Computed values

zinc-blende AlAs (F-43m)
functional: RPBE+D3
calculated E_g: 1.55 eV
experiment: band gap 2.15 eV (zincblende, 300 K, indirect)

BeZn2S3 (P3m1)
functional: HSE06@PBE
calculated E_g: 4.01 eV

(010)-oriented SrHfRu4Si4 surface (C2/m), 4.1 Å slab
functional: GGA-PBEsol
calculated E_g: 0.00 eV

Ba3GeO5 (I4/mcm)
functional: HSE06@PBE
calculated E_g: 4.59 eV

sinoite (disilicon dinitride oxide), (010) surface plane, 5.5 Å slab
functional: HSE
calculated E_g: 3.99 eV

zirconium(IV) molybdate (P-3m1), 2D sheet, 2 monolayers
functional: PBE+D3(BJ)
calculated E_g: 3.20 eV

Li2VAlO4, thin (100)-oriented layer, roughly 10 angstroms thick, using the ordered phase's crystallographic axes, outermost vanadium atoms replaced by chromium
functional: GGA-PBEsol
calculated E_g: 0.00 eV

(0001)-oriented Pt2Si3 surface (P6_3/mmc), 6.0 Å slab
functional: PW91
calculated E_g: 0.00 eV

scandium orthotantalate (Pc)
functional: revPBE
calculated E_g: 3.11 eV

diarsenic triselenide (P2_1/c), 2D sheet, 3 monolayers
functional: HSE
calculated E_g: 1.71 eV
experiment: bulk As2Se3 (monoclinic, P21/c): optical gap 2.0 eV (single crystal, 10 K, direct-transition fit to absorption edge)

ZrGeSi4N8 (Pm)
functional: r2SCAN0
calculated E_g: 5.00 eV

lithium magnesium nitride, thin (101)-oriented layer, approximately 12 Å thick
functional: HSE
calculated E_g: 2.12 eV

α-GeTe (R3m), (11-20) surface, 4.2 Å film
functional: HSE06@PBE
calculated E_g: 0.82 eV
experiment: bulk GeTe (R3m): optical gap 0.8 eV (crystalline, approximate absorption edge, probably Burstein-shifted above the true gap)

(100)-oriented WPtPd surface (Imm2), 6.9 Å slab
functional: GGA-PBEsol
calculated E_g: 0.00 eV

(001)-oriented CePtSi2 surface (Cmcm), 6.4 Å slab
functional: GGA-PBE
calculated E_g: 0.00 eV
experiment: bulk CePtSi2 (Cmcm): band gap 0 eV (a metal, no gap)

HfTeHF (Pmmm)
functional: GGA-PBE
calculated E_g: 0.00 eV

(10-11)-oriented GST-124 surface (R-3m), 3.7 Å slab
functional: GGA-PBEsol
calculated E_g: 0.00 eV

SnCu, thin (10-10)-oriented layer, thickness ≈ 7 Å, Ta substituted for the outermost Sn
functional: r²SCAN
calculated E_g: 0.00 eV

TaNO (C2/m)
functional: GGA-PBEsol
calculated E_g: 2.22 eV
experiment: optical gap 2.15 eV (roughly, at an unstated temperature)

(100)-oriented Cd2ZnS3 surface (C2), 12.0 Å slab
functional: GGA-PBE
calculated E_g: 2.03 eV

wurtzite InN (P63mc)
functional: HSE06+D3(BJ)
calculated E_g: 0.75 eV
experiment: band gap 0.7 eV (300 K, direct)

K4Ag2SbBi (Amm2)
functional: HSE
calculated E_g: 1.50 eV

(010)-oriented InAl2Sb3 surface (Imm2), 20.2 Å slab
functional: PBE+D3(BJ)
calculated E_g: 0.61 eV

Sc2InGaAl2N6 (C2)
functional: GGA-PBEsol
calculated E_g: 1.73 eV

Pb3I5Cl, 2D sheet
functional: HSEsol
calculated E_g: 3.29 eV

(11-20)-oriented Al2AsSb surface (R3m), 12.7 Å slab
functional: HSE
calculated E_g: 1.36 eV

MgZn2O3, (010) film, about 15 Å thick ({110} on the underlying cubic axes), with Cd for the outermost Zn
functional: HSE
calculated E_g: 2.27 eV

ScAu2, (001) film, about 13 Å thick
functional: GGA-PBE
calculated E_g: 0.00 eV

(100)-oriented rubidium tetrachlorocadmate surface (I4/mmm), 5.2 Å slab
functional: GGA-PBE
calculated E_g: 3.66 eV

TiTaCoAl3 (Amm2)
functional: r²SCAN
calculated E_g: 0.00 eV

(100)-oriented Ga5P2As3 surface (Imm2), 7.9 Å slab
functional: GGA-PBEsol
calculated E_g: 0.99 eV
experiment: bulk GaAs0.6P0.4 (alloy, F-43m): band gap 1.91 eV (300 K)

(101)-oriented HfWO4 surface (P4/mmm), 11.5 Å slab
functional: GGA-PBE
calculated E_g: 0.00 eV